Calculated properties

(11-20) L11 PtCu surface [R-3m, No. 166], 9.5 Å thick film by LDA (remark: doubtful: it includes the strain energy of another functional's geometry) -> surface energy σ 2.4 J/m^2
Mo3Nb2VS12, sheet by PBE -> work function Φ 6.0 eV
orthorhombic WMoSi4 [Cmmm, No. 65], neutral Si_{Mo}, supercell size: 48 atoms, reference: pure elements by PBEsol (remark: doubtful: it includes the strain energy of another functional's geometry) -> E_f 5.6 eV
hexagonal PdNi [P-6m2, No. 187], neutral V_{Pd}, 36-atom simulation cell, Ni-rich chemical potentials by PBEsol -> E_f 1.6 eV
WSSe [R3m], sheet, 3 layers by RPBE (remark: doubtful) -> conduction band minimum below the vacuum level 3.1 eV
AgSnSe2 [R-3m], Sb substituting for Sn, 1 in 7 by PBE -> substitution energy E_sub 0.4 eV
ZrO2 [P42/nmc], (101) surface, 11.8 Å film by MACE-MPA-0 (machine-learned potential) -> surface energy σ 0.9 J/m^2 [experimental value: ZrO2 (tetragonal, P42/nmc): mean surface energy 0.9 J/m² (powder, nanostructure, surface enthalpy, nanocrystalline, area from XRD crystallite size, oxide melt solution calorimetry)]
3R-WS2 [R3m, No. 160], sheet, number of layers: 1 by PBE -> computed energy gap 1.8 eV [experimental value: WS2 (R3m): optical gap 2.02 eV (film, 1 layer, photoluminescence band centre)]
Hg5SSe2Te2 [R3m], (11-20) surface, 4.4 Å film by PBE -> computed energy gap 1.4 eV
TiCrCl6, sheet by PET-OMat-S (machine-learned potential) -> heat of formation -1.6 eV/atom
PdCoO2 delafossite by LDA -> electronic DOS in a window of about ±0.4 eV centered on the Fermi energy 0.307 states/eV per atom
(111) L12-ordered Fe3Pt surface, 4.2 Å thick film by PBEsol -> mean distance to the closest neighbouring atom 2.560 angstrom, slab thickness d between the centres of the outermost atoms 2.108 angstrom, shortest interatomic distance 2.548 angstrom
(11-20) trigonal MgZn2O3 surface [P3m1, No. 156], 8.0 Å thick film by LDA -> ionisation energy 5.9 eV
(11-20) rhombohedral PbSnSe2 surface [R-3m, No. 166], 8.7 Å thick film by HSE03 -> computed minimum direct band gap 1.337 eV
cubic Si4C3Ge [P-43m, No. 215], N_{C}, 1/12 substitution by PBE -> substitution energy E_sub -0.8 eV
half-Heusler LiCdAs by PBE (remark: doubtful) -> G_VRH 26.68 GPa, Hill Young's modulus E_H 67.43 GPa, second-order elastic constant C11 78.19 GPa, second-order elastic constant C12 32.19 GPa, second-order elastic constant C44 29.46 GPa, ν (Hill average) 0.264
stishovite (SiO2) [P4_2/mnm, No. 136] by PBEsol -> ω_max(Γ) of the simulation cell 924.4 cm-1
(101) tetragonal RuNiSi4 surface [P4/mmm, No. 123], 12.7 Å thick film by r²SCAN -> work function Φ 5.1 eV
B2 AlRh [Pm-3m, No. 221] by PBE -> lattice parameter a 3.002 angstrom [experimental value: a = 2.99 Å (CsCl type)]
In2AlPAs2 [Cm], (010) surface, 8.3 Å film by LDA -> conduction band minimum below the vacuum level 4.2 eV
SrCu2O2 [I41/amd], N substituting for O, 25% N by HSEsol -> computed largest spacing between adjacent energy levels near the Fermi level 1.053 eV, computed ε(lowest unoccupied) − ε(highest occupied) 0.783 eV, total spin magnetic moment of the cell 1 μ_B, maximum spin magnetic moment on a single atom 0.399 μ_B [experimental value: undoped SrCu2O2 (tetragonal, I41/amd): band gap 3.3 eV (direct)]
dhcp Al by PBEsol (remark: doubtful) -> electronic DOS in a window of about ±0.4 eV centered on the Fermi energy 0.444 states/eV per atom
(010) monoclinic Pt2GeSi surface [P2_1/m, No. 11], 7.3 Å thick film by revPBE (remark: doubtful: it includes the strain energy of another functional's geometry) -> surface energy σ 1.1 J/m^2
(10-10) trigonal Ta2NbC3 surface [P-3m1, No. 164], 10.9 Å thick film by PBEsol -> surface energy σ 3.7 J/m^2
orthorhombic Zr2TiSnN4Cl4 [Fmm2, No. 42], sheet, number of layers: 1 by PBE+D3(BJ) -> ionisation energy 6.6 eV
(11-20) rhombohedral Mg3ZnO4 surface [R-3m, No. 166], 6.0 Å thick film by PBEsol -> computed minimum direct band gap 1.496 eV
(010) monoclinic Ga2Al3P5 surface [Cm, No. 8], 5.8 Å thick film by PBEsol -> conduction band minimum below the vacuum level 5.2 eV
Sc3InAl2N6 [P4mm], neutral N interstitial, 48-atom cell by PBE (remark: doubtful) -> total spin magnetic moment of the cell 0.110 μ_B, maximum spin magnetic moment on a single atom 0.017 μ_B
ScNbN2Br2, C_{N} (site 2 of 2) in a sheet, 25% C doping by PBEsol -> z_max − z_min of the atomic positions 5.775 angstrom, average nearest-neighbor distance at the 4-coordinate dopant site 2.160 angstrom, change in the in-plane area per atom 0.938 %
tetragonal Ti3ZrO8 [P-42m, No. 111] by MACE-MPA-0 (machine-learned potential) -> heat of formation -3.2 eV/atom
monoclinic Ti4N4SO [Cm, No. 8] by r²SCAN (remark: doubtful: it includes the strain energy of another functional's geometry) -> heat of formation -1.8 eV/atom
orthorhombic In4GaP5 [Imm2, No. 44] by PET-OMat-S (machine-learned potential) -> heat of formation -0.3 eV/atom